DFT results

AuIn2 (space group Fm-3m); MS2; volume per atom: 23 Å³/atom; vs experiment: volume 22.91 Å³/atom (diffraction)
orthorhombic MgGeN₂ (space group Pna2₁, orthorhombic), -3% biaxial strain in the (001) plane, other dimensions held; DFT-LDA; ⟨dNN⟩: 1.865 Å; min. N–1NN distance: 1.817 Å; maximum first-shell N–neighbour separation r_max: 2.038 Å
ScTaO₄ (space group P2₁, monoclinic), on the lattice of YTaO4; mBJ (remark: doubtful); directionally averaged hole effective mass (harmonic mean): 3.443 m₀
TiWO₅ (space group Pmn2₁, orthorhombic); r2SCAN meta-GGA; maximum first-shell Ti–neighbour separation r_max: 1.684 Å
CdS (space group P6₃/mmc, hexagonal), +1% biaxial strain in the (11-20) plane; PET-OMat-S (machine-learned potential); energy difference ΔE with respect to the unstrained lattice: 1.259 meV atom⁻¹; average in-plane stress (tensile positive): 0.951 GPa
LaYSc₂O₆ (space group R32, rhombohedral), at 4 GPa; DFT (PBE); cell parameter a: 5.690 Å; c-axis lattice parameter: 13.68 Å; crystal density: 5.375 g/cm3; ⟨dNN⟩: 2.116 Å; min. Sc–1NN distance: 2.068 Å; maximum first-shell Sc–neighbour separation r_max: 2.096 Å
GeSiC (space group Imm2), -2% biaxial strain in the (001) plane; DFT (PBEsol); maximum first-shell C–neighbour separation r_max: 2.017 Å; (001) out-of-plane strain: 1.896 %
Sn₂AsI (space group Pmc2₁, orthorhombic); rev-vdW-DF2; volume per atom: 32 Å³/atom
MoSi₄C₅ (space group P3m1, trigonal), -1.5% uniaxial strain along [0001]; MACE-MPA-0 (machine-learned potential); volume per atom: 11 Å³/atom
ordered AlTe₀.₂₅Se₀.₂₅S₀.₅ (space group P3m1, trigonal), P3m1 order with 0% unlike pairs; PBEsol+D3(BJ) (remark: doubtful: it includes the strain energy of another functional's geometry); ΔE relative to the P3m1 ordered structure (25% unlike pairs): 0.166 meV atom⁻¹
SiGe₂C (space group P4̄m2, tetragonal), +0.5% uniaxial strain along [100]; DFT (PBEsol) (remark: without LO-TO splitting); maximum zone-center phonon frequency (no LO-TO splitting): 574 1/cm
ordered Mg₀.₂₅Cd₀.₃₇₅Hg₀.₃₇₅S (space group P222, orthorhombic); vdW-DF-cx; volume per atom: 25 Å³/atom
V3GeTe5Se (space group Fmm2), +3% shear strain between [010] and [001]; PET-MAD-S 1.6 (machine-learned potential); energy difference ΔE with respect to the unstrained lattice: 3.270 meV atom⁻¹; τ: 1.655 GPa
ordered Ga₀.₅Al₀.₅Sb (space group P4̄m2, tetragonal); DFT (PBE); cell parameter a: 4.404 Å; c-axis lattice parameter: 6.215 Å; crystal density: 4.687 g/cm3; ⟨dNN⟩: 2.695 Å
TaPtAl₂ (space group I4/mmm, tetragonal); DFT (PBE); E_form: -0.3 eV atom⁻¹
ordered Ta₀.₂₅Nb₀.₇₅C (space group Cmmm, orthorhombic); DFT (PBEsol) (remark: doubtful: it includes the strain energy of another functional's geometry); E_form: -0.6 eV atom⁻¹
HfZrTiN₃ (space group P3m1, trigonal); AM05 (remark: doubtful: it includes the strain energy of another functional's geometry); E_form: -2.0 eV atom⁻¹
WTiO4 (space group Cmmm), -2% biaxial strain in the (010) plane; PET-OMat-S (machine-learned potential) (remark: doubtful: it relaxed to a cell whose proportions differ from the given one's by over 8%); energy difference ΔE with respect to the unstrained lattice: 14.13 meV atom⁻¹; average in-plane stress (tensile positive): -10.48 GPa
Ca₅Ga₂As₆ (space group Pbam, orthorhombic); r2SCAN meta-GGA; cell parameter a: 11.39 Å; cell parameter along the b axis: 13.18 Å; c-axis lattice parameter: 4.154 Å; crystal density: 4.205 g/cm3; ⟨dNN⟩: 2.687 Å; min. Ga–1NN distance: 2.472 Å; vs experiment: a = 11.357, b = 13.224, c = 4.138 Å (diffraction, on the paper's own axes), density 4.218 g/cm³ (orthorhombic, X-ray density)
CuTa (space group Pm3̄m, cubic); PET-OMat-S (machine-learned potential) (remark: without LO-TO splitting); maximum zone-center phonon frequency (no LO-TO splitting): 155 1/cm
LaLuAl₂O₆ (space group R32, rhombohedral); r2SCAN meta-GGA; crystal density: 7.378 g/cm3; ⟨dNN⟩: 1.980 Å; cell parameter a: 5.303 Å; c-axis lattice parameter: 12.86 Å; avg. NN distance at the Lu site (3 neighbors): 2.243 Å
ordered Sc₀.₈₇₅In₀.₁₂₅N (space group C2/m, monoclinic); PET-OMAD-S (machine-learned potential); volume per atom: 11 Å³/atom
ordered SrZr₀.₅Ti₀.₅O₃ (space group I4/m, tetragonal); r2SCAN meta-GGA; volume per atom: 13 Å³/atom
RbCd₂AsSe (space group I4̄m2, tetragonal); DFT-LDA; E_form: -0.4 eV atom⁻¹